Computed values

At the DFT (PBE) level, a sheet of W4TeS7 (remark: doubtful) shows an electron affinity of 5.41 eV. At the HSE06@PBE level, PdPtSe4(010) in No. 14 (film thickness 11.8 Å) shows an electron affinity of 4.40 eV. According to WC, a two-dimensional crystal of alpha-PtO2 in No. 164 (N = 3 layers) has an electron affinity of 5.78 eV. According to DFT (r2SCAN), CuCaP(11-20) in No. 194 (film thickness 8.0 Å) has an electron affinity of 2.69 eV. According to hybrid DFT (HSE06), ordered Zr0.5Ti0.5O2(010) in No. 13 (film thickness 11.0 Å) has an electron affinity of 2.42 eV. At the DFT (PBE) level, In3PAsSb(100) in No. 44 (film thickness 10.9 Å) shows an electron affinity of 4.10 eV. According to hybrid DFT (HSE06), a sheet of HfS2 in P63/mmc (1 layer) has an electron affinity of 5.77 eV. According to r2SCAN+D3(BJ), a two-dimensional crystal of Hf3SSe5 in No. 8 (N = 3 layers) (remark: doubtful) has an electron affinity of 4.98 eV. At the DFT (PBEsol) level, NaSb(001) in No. 14 (film thickness 16.7 Å) shows an electron affinity of 2.56 eV. At the PW91 level, a two-dimensional crystal of ZrHf2S2Se4 shows an electron affinity of 5.18 eV. According to DFT (r2SCAN), the (100) surface of KMgBi in P4/nmm (12.2 Å film) has an electron affinity of 2.85 eV. Experimentally, the (10-10) surface of GaN (P63mc) has an electron affinity of 4.06 eV ((10-10) face, scanning tunnelling spectroscopy in vacuum). At the DFT (PBE) level, alpha-GaN(10-10) (film thickness 5.6 Å) shows an electron affinity of 3.91 eV.